Simulation summary

* trigonal Mg₃CdZn₂O₆ (space group P3m1, No. 156): DFT-r2SCAN (remark: doubtful: two programs disagree under PBEsol) lattice thermal conductivity along the c axis at 300 K 3.907 W/(m K)
* orthorhombic CdP₂, -0.5% uniaxial strain parallel to [010]: DFT-r2SCAN volume 23 Å³ per atom [experiment: unstrained CdP2 (Pna21): volume = 23.07 Å³/atom (diffraction)]
* hexagonal Ni₂Co₃Pd (space group P6̄m2, No. 187): r2SCAN+rVV10 computed band gap 0.0 eV
* tetragonal BaRu₂GeP (space group I4mm, No. 107): DFT-HSE06 elastic constant C33 74.00 GPa, elastic constant C44 48.22 GPa, Poisson's ratio (Hill average) 0.200, longitudinal speed of sound in a polycrystal 4.558 km/s, transverse speed of sound in a polycrystal 2.792 km/s, elastic Debye temperature 336.8 K
* monoclinic OsAlO₄ (space group P2₁/c, No. 14): PBEsol+SOC density of states within about 0.4 eV of the Fermi level 0.503 states/eV per atom, largest spin moment on one atom 0.290 μB, largest orbital moment on one atom, in size 0.017 μB
* Pb2HfSe4 (space group I4/mmm): MACE-MPA-0 (machine-learned potential) energy of formation -0.7 eV per atom
* LiRhS2 (space group P-3m1): TASK hole mass (harmonic mean over directions) 1.136 m_e
* orthorhombic FePt₅ (space group Cmmm, No. 65): SOGGA density of states within about 0.2 eV of the Fermi level 1.012 states/eV per atom, spin polarisation near the Fermi level -15.46 %, largest spin moment on one atom 3.194 μB